We ran PET-MAD-S 1.6 (machine-learned potential) on BaZn2As2 (space group P4/mmm) (remark: doubtful: it relaxed to a cell whose proportions differ from the given one's by over 8%) and found that its average volume per atom is 22.8 A^3/atom. Experimentally, BaZn2As2 (Pnma) has a volume of 23.19 Å³/atom (diffraction).
When TaNb2Au6Pb3 (space group Cmmm) is calculated with PET-OMAD-S (machine-learned potential), the average volume per atom is 19.8 A^3/atom.